Formula, Symmetry, Theory, V/N [Å³/atom], expt.
Y3Sc5, P4/mmm, r²SCAN, 28.5, -
cubic LuPo, Fm3̄m, r²SCAN+rVV10, 29.4, volume = 29.20 Å³/atom (diffraction)